Simulation summary

* half-Heusler CoZrSb (F-43m): PBE+U longitudinal sound velocity 5.50 km/s, shear wave velocity 3.14 km/s, Debye temperature 389 K [expt.: longitudinal speed of sound = 5.488 km/s (half-Heusler, ceramic), transverse speed of sound = 3.134 km/s (quoted via Li et al. 2015), Debye temperature = 392 K (polycrystal, from elastic constants, from speeds of sound)]
* PtAs2 (platinum diarsenide) (Pa-3): optB86b-vdW longitudinal sound velocity 4.98 km/s, shear wave velocity 2.89 km/s, Debye temperature 360 K [expt.: Debye temperature = 325 K (approximate)]
* Al20V2La (Fd-3m): AM05 longitudinal sound velocity 7.36 km/s, shear wave velocity 4.40 km/s, Debye temperature 570 K [expt.: Debye temperature = 525 K (CeCr2Al20-type cubic, ceramic, calorimetric, heat capacity)]
* γ-copper(I) iodide: AM05 longitudinal sound velocity 3.39 km/s, shear wave velocity 1.71 km/s, Debye temperature 189 K [expt.: longitudinal speed of sound = 2.797 km/s (zincblende, single crystal, 300 K, Hill average of single-crystal constants, ultrasonic pulse), Debye temperature = 181 K (zincblende)]
* hcp Zn (P63/mmc): r2SCAN+rVV10 longitudinal sound velocity 4.42 km/s, shear wave velocity 2.48 km/s, Debye temperature 333 K [expt.: longitudinal speed of sound = 4.17 km/s (polycrystal, 293 K), transverse speed of sound = 2440 m/s, or 2.44 km/s (rolled), Debye temperature = 327 K (hcp, approximate)]
* chalcopyrite cadmium silicon phosphide: PBE longitudinal sound velocity 5.72 km/s, shear wave velocity 3.18 km/s, Debye temperature 375 K [expt.: Debye temperature = 282 K (chalcopyrite)]
* Rh (rhodium) (Fm-3m): optB88-vdW longitudinal sound velocity 6.13 km/s, shear wave velocity 3.49 km/s, Debye temperature 476 K [expt.: longitudinal speed of sound = 6194 m/s (fcc), transverse speed of sound = 3470 m/s, Debye temperature = 480 K (compiled low-temperature limit)]
* rock-salt RbCl (Fm-3m): vdW-DF2 longitudinal sound velocity 3.26 km/s, shear wave velocity 1.78 km/s, Debye temperature 168 K [expt.: longitudinal speed of sound = 3.056 km/s (rock salt, 295 K, Hill average from single-crystal stiffnesses, ultrasonic pulse), transverse speed of sound = 1.658 km/s (rock salt, 298 K, Hill average of single-crystal elastic constants, ultrasonic pulse), Debye temperature = 165 K (calorimetric, limit T to 0 K)]
* diamond-cubic Ge (Fd-3m): MS2 longitudinal sound velocity 5.24 km/s, shear wave velocity 3.19 km/s, Debye temperature 371 K [expt.: longitudinal speed of sound = 5.41 km/s, transverse speed of sound = 3.18 km/s (298 K, quasi-isotropic), Debye temperature = 374 K (compiled low-temperature limit)]
* wurtzite beryllium oxide (P63mc): r2SCAN+rVV10 longitudinal sound velocity 12.2 km/s, shear wave velocity 7.41 km/s, Debye temperature 1284 K [expt.: longitudinal speed of sound = 11.5 km/s (ceramic, sample density 2.84 g/cm3, not fully dense), transverse speed of sound = 7.41 km/s (298 K), Debye temperature = 1173 K (approximate)]
* SmPd2Al3 (P6/mmm): r2SCAN+D4 longitudinal sound velocity 5.55 km/s, shear wave velocity 3.12 km/s, Debye temperature 397 K
* NiYGe3 (Cmmm): r²SCAN longitudinal sound velocity 5.39 km/s, shear wave velocity 3.17 km/s, Debye temperature 398 K [expt.: Debye temperature = 236 K (from the heat capacity, on a single crystal)]
* Os2RbO6 (Fd-3m): RPBE longitudinal sound velocity 5.83 km/s, shear wave velocity 3.42 km/s, Debye temperature 456 K [expt.: Debye temperature = 186 K (β-pyrochlore)]
* stibnite Sb2S3 (Pnma): AM05 longitudinal sound velocity 2.87 km/s, shear wave velocity 1.69 km/s, Debye temperature 177 K [expt.: Debye temperature = 310 K (orthorhombic)]
* rock-salt potassium iodide: r2SCAN+D4 longitudinal sound velocity 2.66 km/s, shear wave velocity 1.48 km/s, Debye temperature 133 K [expt.: longitudinal speed of sound = 2.536 km/s (rock salt, single crystal, 295 K, Hill average of single-crystal constants, ultrasonic pulse), transverse speed of sound = 1.382 km/s (rock salt, single crystal, 295 K, Hill average of single-crystal constants, ultrasonic pulse), Debye temperature = 132 K (cubic)]
* Fe2As (diiron arsenide) (P4/nmm): LDA longitudinal sound velocity 5.53 km/s, shear wave velocity 2.50 km/s, Debye temperature 363 K [expt.: Debye temperature = 296 K (polycrystal, calorimetric, low-temperature specific heat)]